Computed values

According to rev-vdW-DF2, a two-dimensional crystal of monoclinic Mo1 S3 Te1 W1 (Cm) (2-layer slab) has a calculated minimum direct band gap of 0.487 eV. According to HSE06, a (010) surface slab of K1 Li2 Sb1 (thickness: approx. 14 Å, indexing: ordered cell, substitution: Ag for outermost Li) has a calculated minimum direct band gap of 1.497 eV. At the HSE06 level, rhombohedral Al5 As1 P1 Sb3 (R3m) shows a calculated minimum direct band gap of 1.030 eV and a directional harmonic mean hole mass ⟨1/m_h*⟩⁻¹ of 0.243 m_0. According to rev-vdW-DF2, a two-dimensional crystal of triclinic As1 S2 Tl1 (P-1) (1L) has a calculated minimum direct band gap of 1.365 eV. As measured, bulk As1 S2 Tl1 (lorandite, P21/c) has a band gap of 1.8 eV. According to HSE06, the (100) facet of tetragonal Br5 In1 Na4 (I4/m) (19.2 Å slab) has a calculated minimum direct band gap of 3.278 eV. At the PBEsol level, the (010) facet of monoclinic Ca2 S6 Sn1 Zr1 (P21/c) (7.0 Å slab) shows a calculated minimum direct band gap of 1.336 eV. According to r2SCAN, the (100) facet of tetragonal Hg5 S2 Te3 (I-4m2) (8.9 Å slab) (remark: doubtful: the cells may differ in a second way, such as a distortion that only some of them made, so their differences needn't come from the stated change) has a calculated minimum direct band gap of 0.670 eV. At the GW (G0W0 from PBEsol) level, a two-dimensional crystal of CdI2-type CaI2 (1L) shows a calculated minimum direct band gap of 7.395 eV. At the GW (G0W0 from PBE) level, orthorhombic Hg1 S2 Zn1 (Pmc21) shows a calculated minimum direct band gap of 1.343 eV. According to GW (G0W0 from r2SCAN), a sheet of ZrSnS4 (Pmc21) (2 layers) has a calculated minimum direct band gap of 2.284 eV. According to vdW-DF-cx, the (100) facet of tetragonal Ag1 Ba2 O6 Sb1 (I4/m) (11.2 Å slab) has a calculated minimum direct band gap of 0.186 eV. At the optPBE-vdW level, triclinic Pb2 S3 Sn2 Te1 (P-1) (remark: doubtful: the gap is so narrow that the bands may be crossed or inverted) shows a calculated minimum direct band gap of 0.121 eV. At the HSE06 level, orthorhombic Ca1 H4 Pt1 (Immm) shows a calculated minimum direct band gap of 2.537 eV and a directional harmonic mean hole mass ⟨1/m_h*⟩⁻¹ of 0.627 m_0. According to r2SCAN+D4, the (11-20) facet of trigonal B1 Ga1 N1 P1 (P3m1) (6.4 Å slab) has a calculated minimum direct band gap of 1.816 eV. At the r2SCAN level, a two-dimensional crystal of trigonal Hf2 S3 Se3 Zr1 (P31m) (2-layer slab) shows a calculated minimum direct band gap of 1.739 eV. According to PBEsol, the (11-20) facet of rhombohedral Ba1 Br1 P1 Sr1 (R3m) (4.5 Å slab) has a calculated minimum direct band gap of 1.328 eV. According to r2SCAN, the (11-20) facet of hexagonal As1 Li6 Sb1 (P-6m2) (11.2 Å slab) has a calculated minimum direct band gap of 1.135 eV. At the HSE06 level, the (100) facet of monoclinic H1 Na2 P1 Zn1 (P21/m) (12.0 Å slab) shows a calculated minimum direct band gap of 1.606 eV. According to PBEsol, tetragonal O4 Pb1 Zr1 (I41md) has a calculated minimum direct band gap of 0.801 eV. At the HSE06 level, the (001) facet of scheelite-type LiBiF4 (5.6 Å slab) shows a calculated minimum direct band gap of 5.865 eV. At the HSE06+D3 level, a sheet of RhSbSe4 (C2/m) (3 layers) shows a calculated minimum direct band gap of 1.538 eV. At the HSE12 level, a two-dimensional crystal of monoclinic Sb2 Se1 Te2 (P2/m) (1L) shows a calculated minimum direct band gap of 1.297 eV. As measured, bulk Sb2 Se1 Te2 (alloy, R-3m) has a band gap of 0.38 eV (4.2 K, infrared transmission). At the HSE06 level, trigonal Ir1 Na1 S2 (P-3m1) shows a calculated minimum direct band gap of 2.410 eV and a directional harmonic mean hole mass ⟨1/m_h*⟩⁻¹ of 0.934 m_0. At the HSE06 level, the (110) surface of Ge2STe (P21/m) (16.4 Å film) shows a calculated minimum direct band gap of 1.048 eV.